formula & symmetry & case & lab value & method & remark & result \\
\hline
R8 Ge & - & - & Ge (Fd-3m): shear modulus 52 GPa (300 K, sqrt(C44(C11-C12)/2) from single-crystal constants), Young's modulus 132 GPa & PET-OMAD-S (machine-learned potential) & - & arithmetic mean of the Voigt and Reuss shear moduli 36.78 GPa; VRH-averaged elastic modulus E 91.20 GPa; C$_{11}$ 111.3 GPa; C$_{12}$ 38.99 GPa; C$_{13}$ 33.79 GPa; C$_{33}$ 92.91 GPa \\
ZrSnTe4 & P2/m & - & - & rev-vdW-DF2 & - & ΔE$_{f}$ -0.46 eV atom⁻¹ \\
rhombohedral Li$_{2}$BiNbO$_{6}$ & R$\bar{3}$ & +1% (0001) biaxial strain & - & GW (G0W0 from PBE) & - & theoretical band gap E$_{g}$ 2.17 eV \\
1T-TiSe$_{2}$ & - & -3.6% (0001) biaxial strain & unstrained TiSe2 (P-3m1): volume 21.60 Å³/atom (diffraction) & PBE+D3(BJ) & - & volume per atom 19.5 A^3/atom \\
trigonal BaMg$_{2}$P$_{2}$ & P$\bar{3}$m1 & +2.4% (10$\bar{1}$0) biaxial strain & - & PBE & - & energy relative to the unstrained structure 9.543 meV/atom; average in-plane normal stress (+ tensile, − compressive) 2.434 GPa \\
WO3 & Pm-3m & - & WO3 (P21/c): bulk modulus 27 GPa & PBEsol & - & compression modulus 247 GPa \\
cubic CsLi$_{2}$Sb & Fm$\bar{3}$m & - & - & PBEsol & - & ΔE$_{f}$ -0.45 eV atom⁻¹ \\
cubic TcN & Pm$\bar{3}$m & at p = 1.5 GPa & - & PBE & - & volume per atom 10.9 A^3/atom \\
trigonal ordered AlTe$_{0.5}$Se$_{0.25}$S$_{0.25}$ & P3m1 & at p = 2 GPa & - & r²SCAN+D4 & - & volume per atom 25.7 A^3/atom \\
monoclinic Ni$_{3}$Sn$_{3}$Bi & Cm & - & - & PBE & - & D(E) averaged from about 0.2 eV below to about 0.2 eV above E$_{F}$ 0.493 states/eV per atom \\
monoclinic ordered In$_{0.75}$Al$_{0.25}$N & Pm & - & - & PBE+D3 & - & harmonic average of the effective mass of holes over crystal directions 0.210 mₑ \\
orthorhombic ordered In$_{0.5}$Al$_{0.5}$P$_{0.5}$As$_{0.5}$ & Pmm2 & +1.5% (001) biaxial strain & - & PBEsol & - & energy relative to the unstrained structure 3.119 meV/atom; average in-plane normal stress (+ tensile, − compressive) 1.388 GPa \\
Zr2MnCoSe2 & R3m & -2% biaxial strain in the (0001) plane & - & LDA & doubtful & D(E) averaged from about 0.2 eV below to about 0.2 eV above E$_{F}$ 0.061 states/eV per atom \\
Sn2GeSi & R3m & +1.2% biaxial strain in the (0001) plane & - & PET-OMat-S (machine-learned potential) & - & volume per atom 29.6 A^3/atom \\
2H-WSe$_{2}$ & - & (0001) plane strained biaxially by +4.5%, remaining dimensions unchanged & - & GFN1-xTB (tight binding) & - & energy relative to the unstrained structure 45.09 meV/atom; average in-plane normal stress (+ tensile, − compressive) 7.836 GPa \\
cubic MnPd & Pm$\bar{3}$m & lattice fixed to that of MnHg & - & PBE & - & net magnetization 0.00 μB/atom \\